Calculations on ScSe2Tl in R-3m with HSE06, on r2SCAN+rVV10's cells yield a HSE06 band gap change under 1% in-plane tensile strain of 61 meV.
Calculations on NiAsP in Cc with DFT-PBE yield a mean atomic volume of 17 Å³/atom.
With DFT-r2SCAN, we obtain for B20 manganese monosilicide a mean atomic volume of 12 Å³/atom. Experimentally, MnSi (P213) has a volume of 11.82 Å³/atom (diffraction).
Calculations on AlCOTm in P63mc with DFT-r2SCAN (remark: 4f moments left out) yield a total magnetic moment per atom of 0.0 μB per atom.
Calculations on HfMnO8V2 in I-4m2 with r2SCAN+U yield a maximum local magnetic moment of 4.26 μ_B, a magnetization of 0.00 T and a ferromagnetic stabilization energy relative to the lowest competing magnetic order of -3 meV per magnetic atom.
Calculations on Au4Lu in I4/m with DFT-PBE yield a formation enthalpy of -0.6 eV/atom.
Calculations on L12 Pd3Ti in Pm-3m with the RPA on formation and cohesion (on PBEsol's orbitals) yield a cohesive energy E_coh from ACFDT-RPA of 4.43 eV/atom.
Calculations on Pt2Si2Y in I4/mmm (nonmagnetic calculation) with DFT-r2SCAN yield a crystal density of 10.09 g/cm^3, a cohesive energy of the solid of 6.03 eV/atom and an electronic DOS g(EF) of 0.316 per eV per atom.
With r2SCAN+D4, we obtain for BrI2La2 in C2/m a total magnetic moment per atom of 0.0 μB per atom.
Calculations on beta-OsP4 in P-1 with r2SCAN+rVV10 yield a mean atomic volume of 16 Å³/atom.
With r2SCAN+U, we obtain for MnNaO6Si2 in C2/c an incompressibility of 129 GPa.
Calculations on Os4Si2Zr3 in P-6 with DFT-PBE yield a crystal density of 12.35 g/cm^3, a ΔE vs. competing phases of 134 meV/atom, a cohesive energy of the solid of 7.38 eV/atom and an electronic DOS g(EF) of 0.82 per eV per atom.
With DFT-PBE, we obtain for NiSeV in Pnma (nonmagnetic calculation) a crystal density of 7.81 g/cm^3, a cohesive energy of the solid of 4.37 eV/atom and an electronic DOS g(EF) of 1.18 per eV per atom.
With DFT-r2SCAN, we obtain for Au2Ho6Rh in P-62m a formation enthalpy of -0.7 eV/atom.
With r2SCAN+U, we obtain for CrF6Fe in Fm-3m a formation enthalpy of -2.8 eV/atom.
With DFT-r2SCAN, we obtain for Al3Os2 in I4/mmm a formation enthalpy of -0.6 eV/atom.
With DFT-r2SCAN, we obtain for Hf3Ni3Sb4 in I-43d a crystal density of 10.76 g/cm^3 and a cohesive energy of the solid of 4.93 eV/atom.
Calculations on As7Mn6O24Rb in P21/m with r2SCAN+U yield a formation enthalpy of -1.8 eV/atom.
Calculations on BBeRe in Pnma with DFT-PBE yield a crystal density of 12.40 g/cm^3, a ΔE vs. competing phases of 73 meV/atom, a cohesive energy of the solid of 6.27 eV/atom and an electronic DOS g(EF) of 0.10 per eV per atom.
Calculations on Mn2Ti in R-3m with DFT-r2SCAN yield a total magnetic moment per atom of 0.6 μB per atom.
Calculations on KCd2Zn2Sb3 in P63/mmc with r2SCAN+rVV10 yield a mean atomic volume of 29 Å³/atom.
Calculations on Ag3CsS2 in P-3m1 with G0W0 with spin-orbit coupling yield a calculated band gap of 3.2 eV.
With DFT-HSE06, we obtain for Cs3RbPb4 in Cc a calculated direct gap Eg^dir of 1.05 eV.
Calculations on IrLi2 in P63/mmc with DFT-r2SCAN yield a formation enthalpy of -0.2 eV/atom.
Calculations on Co5Hf in F-43m with DFT-r2SCAN yield a maximum local magnetic moment of 1.92 μ_B, a magnetization of 1.21 T, an absolute spin polarisation at the Fermi level of 53 % and a ferromagnetic stabilization energy relative to the lowest competing magnetic order of 114 meV per magnetic atom.
Calculations on K2MnO2 in I4/mmm with r2SCAN+U yield a crystal density of 2.70 g/cm^3.
With DFT-r2SCAN, we obtain for CsRbTe in Pnma a total magnetic moment per atom of 0.0 μB per atom.
Calculations on Cu2LiS4Sb in P-42m with DFT-HSE06 yield a calculated direct gap Eg^dir of 1.00 eV and a crystal density of 3.96 g/cm^3.
With DFT-r2SCAN, we obtain for EuLaO6ScZr in Pc a crystal density of 6.42 g/cm^3, a ΔE vs. competing phases of 6 meV/atom and a cohesive energy of the solid of 6.98 eV/atom.
Calculations on V2RuRh in Pmmm with DFT-r2SCAN yield a total magnetic moment per atom of 0.0 μB per atom.
With r2SCAN+U, we obtain for NaCuNiF6 in P21 a crystal density of 4.06 g/cm^3 and a ΔE vs. competing phases of 16 meV/atom.
With r2SCAN+rVV10, we obtain for PaBiSb in P4/nmm an incompressibility of 85 GPa.